According to LDA+SOC, Pb3CdS2Se2 (space group R3m) has a theoretical minimum direct energy gap of 0.182 eV.

According to SevenNet-0 (machine-learned potential), NiPtAs2 (space group P-3m1) (remark: without LO-TO splitting) has a top zone-centre optical mode of 234 cm^-1.

According to r²SCAN+D3(BJ), WMoS3Se (space group P3m1) (+3.6% uniaxial strain along [0001]) has a strain-induced change in total energy of 2.939 meV per atom and a uniaxial tensile stress (negative in compression) of 1.421 GPa.

According to GGA-PBEsol, WMo5Pt2 (space group P-4m2) has a bulk modulus B of 295 GPa.

At the GGA-PBEsol level, SrMg2P2 (space group I4/mmm) shows an electron effective mass m* of 0.27 m₀.

According to GGA-PBEsol, Ti3Ir2NiAl3 (space group P-62m) has a softest optical mode frequency at q = 0 (negative if unstable) of 98.14 cm^-1.

At the SevenNet-0 (machine-learned potential) level, FePtNi2 (space group P4/mmm) shows a bulk modulus B of 125 GPa.

At the PET-MAD-S 1.6 (machine-learned potential) level, AgPbSeI (space group R3m) shows an atomic volume of 29.4 Å^3/atom.

At the GGA-PBEsol level, Cs2HfCl4Br2 (space group I4/mmm) shows an atomic volume of 32.3 Å^3/atom.

According to PET-OMat-S (machine-learned potential), SrPbS2 (space group R-3m) has an atomic volume of 27.6 Å^3/atom.

According to GGA-PBEsol, Al5N2P2Sb (space group R3m) has an atomic volume of 17.1 Å^3/atom.

At the HSE level, Ti4Fe (space group I4/m) (+1.6% biaxial strain in the (001) plane) shows a theoretical bandgap energy of 0.00 eV.

According to GGA-PBEsol, K2TlVSe4 (space group I-42m) (-2% uniaxial strain along [001]) has a softest optical mode frequency at q = 0 (negative if unstable) of 40.55 cm^-1.

According to GGA-PBEsol, Fr2CuAgTiS4 (space group C222) (+1% uniaxial strain along [010]) has a theoretical minimum direct energy gap of 1.935 eV.

At the GGA-PBEsol level, Mg2La2Cu2Si3Ge (space group C2) shows an enthalpy of formation of -0.51 eV atom⁻¹.

According to rigid-ion Morse (force field), CaAl2O4 (space group P21/m) (+1.2% uniaxial strain along [100]) has an atomic volume of 10.3 Å^3/atom. When unstrained CaAl2O4 (P21/c) is measured, the volume is 12.73 Å³/atom (diffraction).